Computed values

Crystal & Space group & Case & Method & Remark & Result & measured \\
\hline
vulcanite copper monotelluride & - & - & r2SCAN+D4 & - & formation enthalpy -0.1 eV per atom & formation enthalpy -6 kcal/mol, or -0.13 eV/atom (298 K) \\
TaSrN$_2$ & R$\bar{3}$m & - & DFT-r2SCAN & - & total magnetic moment per atom 0.0 μ_B/atom & - \\
Hf$_{13}$Li$_5$N$_{16}$ & Pm & - & DFT-r2SCAN & - & theoretical density 11.43 g/cc; atomization energy per atom 6.63 eV per atom; electronic DOS g(E$_F$) 0.135 per eV per atom & - \\
CuSiO$_3$ (copper metasilicate) & P6$_3$/m & - & r2SCAN+U+rVV10 & - & volume per atom 13 Å³ per atom & CuSiO3 (R-3): volume 15.50 Å³/atom (diffraction) \\
omeiite (OsAs$_2$) & - & - & r2SCAN+rVV10 & - & total magnetic moment per atom 0.0 μ_B/atom & - \\
Mo$_3$W$_4$Sb$_4$S$_{14}$ & P$\bar{3}$ & - & DFT-r2SCAN & - & volume per atom 23 Å³ per atom & - \\
Nd4B4C4TeSe2 & Cmce & - & r2SCAN+rVV10 & - & shear modulus G 69 GPa; elastic modulus 172 GPa & - \\
Mg$_3$V$_2$O$_8$ (magnesium orthovanadate) & Cmce & (1 1 0) slab & PET-MAD, on structures that it relaxed and DFT didn't & on (110), O next to Mg, H to O & dissociative adsorption energy of H$_2$O with fragments on neighboring sites, relaxed and evaluated with a machine-learned potential -1.55 eV & - \\
Al$_3$GaSb$_2$As$_2$ & C2 & - & r2SCAN+rVV10 & - & bulk modulus 66 GPa & - \\
Ti4BN2 & Cmcm & - & r2SCAN+rVV10 & - & bulk modulus 236 GPa & - \\
V$_2$LaSrO$_6$ & Fm$\bar{3}$m & - & DFT-r2SCAN & - & total magnetic moment per atom 0.0 μ_B/atom & - \\
GaScO$_3$ & Pna2$_1$ & - & DFT-HSE06 & - & theoretical E$_{gap}$ 5.4 eV & - \\
Sb(N$_3$)$_3$ (antimony triazide) & R$\bar{3}$ & (0001) slab & r2SCAN+rVV10 & - & ionization potential 7.1 eV & - \\
Al$_3$OsLu$_2$ & P6$_3$/mmc & (21$\bar{3}$0) slab & DFT-r2SCAN & - & workfunction 3.7 eV & - \\
AlInPd$_4$ & Pmn2$_1$ & (1 2 0) slab & DFT-r2SCAN & - & energy of oxygen adsorption with the regularized-restored SCAN (r²SCAN) functional -0.03 eV; energy of adsorption of CO (r²SCAN meta-GGA) -1.61 eV; r²SCAN adsorption energy difference ΔE_O − ΔE_CO 1.59 eV & - \\
CuBSe$_2$ & P2$_1$/c & - & HSE06+D3 & - & theoretical E$_{gap}$ 1.2 eV & - \\
Sn$_3$Sc$_2$Cl$_{12}$ & Pm & - & r2SCAN+rVV10 & - & total magnetic moment per atom 0.0 μ_B/atom & - \\
Cu3SbTe4 & I-42m & - & DFT-HSE06 & - & theoretical E$_{gap}$ 0.0 eV & - \\
LiSi2N3 & Cmc21 & - & DFT-r2SCAN & - & ε$_{elec}$ from r2SCAN 4.02 & - \\
In$_2$Be$_{15}$Mg$_7$Te$_{24}$ & P1 & spin polarization neglected & HSEsol & - & formation enthalpy -0.6 eV per atom & - \\
Ga$_2$Ag$_2$SeS$_3$ & C2 & (0 0 1) slab & band alignment in G0W0 (on r2SCAN's bands) & from the mean of two faces 0.4 eV apart & G₀W₀ ionization energy (IE) of the lowest-energy facet 6.67 eV; E$_{vac}$ − E$_{CBM}$ (G_0W_0) 4.53 eV & - \\
MgCu2-type Al$_2$Sc & - & - & DFT-r2SCAN & - & bulk modulus 95 GPa & - \\
SnIn$_2$Ni$_3$ & P6/mmm & (0001) slab, sites: 1 & RPA, on RPBE's structures & - & RPA adsorption energy of H -0.65 eV; RPA adsorption energy of Cl -1.02 eV; ΔΔE_ads(H − Cl) at the RPA level 0.37 eV & - \\
Ni25Si9 & P-3 & - & DFT-r2SCAN & - & volume per atom 11 Å³ per atom & - \\